crystal, symmetry, system, experiment, functional, result
1T-stannic sulfide, -, +1.6% biaxial strain in the (0001) plane, -, PBE+D3(BJ), modulus of rigidity (Hill average) 22.38 GPa; Young's modulus (Voigt–Reuss–Hill average) 54.78 GPa; C11 114.0 GPa; C12 28.85 GPa; C13 13.85 GPa
LiBO2 (lithium metaborate), I-42d, -0.75% biaxial strain in the (001) plane, -, DFT (PBEsol), modulus of rigidity (Hill average) 114.5 GPa; Young's modulus (Voigt–Reuss–Hill average) 280.7 GPa; C11 329.7 GPa; C12 51.04 GPa; C13 134.7 GPa
NaCl-type cadmium monosulfide, -, -, "CdS (P63mc): longitudinal speed of sound 4.5 km/s (single crystal, 300 K, piezoelectrically active mode); CdS (hexagonal, P63mc): shear modulus 15 GPa (polycrystal, 293 K), Young's modulus 42 GPa (polycrystal, 293 K), Poisson's ratio 0.38 (293 K, polycrystal average from single-crystal data)", PBE+D3(BJ), modulus of rigidity (Hill average) 37.69 GPa; Young's modulus (Voigt–Reuss–Hill average) 97.22 GPa; ΔE relative to the WZ phase 47.39 meV per atom; νH 0.290; aggregate compressional wave velocity VP 4.648 km s⁻¹
Co-Pt-Ag-Al compound CoPtAgAl3, P4mm, -, -, PET-OMat-S (machine-learned potential), modulus of rigidity (Hill average) 34.76 GPa; Young's modulus (Voigt–Reuss–Hill average) 95.91 GPa; C11 152.0 GPa; C12 134.8 GPa; C13 116.0 GPa; C33 158.3 GPa
3C-metallic silver, -, -, "shear modulus 27 GPa (isotropic), Young's modulus 75.8 GPa (298 K), C11 124 GPa (fcc, 298 K), C12 93.67 GPa (300 K, adiabatic), C44 46.1 GPa (fcc, 298 K), Poisson's ratio 0.37 (polycrystal, 295 K)", EAM (force field), modulus of rigidity (Hill average) 29.86 GPa; Young's modulus (Voigt–Reuss–Hill average) 81.77 GPa; C11 124.8 GPa; C12 93.82 GPa; C44 46.27 GPa; νH 0.369
lanthanum lutetium vanadium oxide (LaLuV2O8), I-4m2, -, -, PET-OMAD-S (machine-learned potential), modulus of rigidity (Hill average) 41.91 GPa; Young's modulus (Voigt–Reuss–Hill average) 110.1 GPa; highest zone-center phonon frequency of the computed cell 865.6 cm⁻¹; enthalpy of mixing ΔH_mix from the I41/amd end members LuVO4 and LaVO4 25.82 meV per atom; νH 0.313; aggregate compressional wave velocity VP 5.395 km s⁻¹
hexagonal tripotassium antimonide, -, -, -, PET-OMAD-S (machine-learned potential), modulus of rigidity (Hill average) 6.46 GPa; Young's modulus (Voigt–Reuss–Hill average) 16.51 GPa; C11 23.85 GPa; C12 10.70 GPa; C13 3.74 GPa; C33 27.23 GPa
w-aluminium nitride, -, -, "shear modulus 131 GPa (ceramic, average over several tests, plate impact tests), Young's modulus 310 GPa (hexagonal), C11 410 GPa, C12 140 GPa, C13 99 GPa, C33 395 GPa (wurtzite)", PET-OMAD-S (machine-learned potential), modulus of rigidity (Hill average) 117.1 GPa; Young's modulus (Voigt–Reuss–Hill average) 292.1 GPa; C11 370.2 GPa; C12 130.8 GPa; C13 93.83 GPa; C33 362.1 GPa
rock salt strontium monotelluride, -, -, -, PET-OMAD-S (machine-learned potential), modulus of rigidity (Hill average) 20.38 GPa; Young's modulus (Voigt–Reuss–Hill average) 50.55 GPa; C11 80.72 GPa; C12 8.34 GPa; C44 13.59 GPa; νH 0.240
Heusler HfPd2In, -, -, -, PET-OMAD-S (machine-learned potential), modulus of rigidity (Hill average) 40.21 GPa; Young's modulus (Voigt–Reuss–Hill average) 110.8 GPa; C11 172.5 GPa; C12 139.6 GPa; C44 71.95 GPa; νH 0.377
rhombohedral Al4C3, R-3m, -0.5% biaxial strain in the (0001) plane, -, DFT (PBEsol), modulus of rigidity (Hill average) 115.6 GPa; Young's modulus (Voigt–Reuss–Hill average) 283.1 GPa; C11 342.3 GPa; C12 128.1 GPa; C13 56.75 GPa
B2 YAu, -, -, -, PET-OMAD-S (machine-learned potential), modulus of rigidity (Hill average) 34.43 GPa; Young's modulus (Voigt–Reuss–Hill average) 91.51 GPa; highest zone-center phonon frequency of the computed cell 142.5 cm⁻¹; νH 0.329; aggregate compressional wave velocity VP 3.563 km s⁻¹; transverse wave speed cT in a polycrystalline solid 1.799 km s⁻¹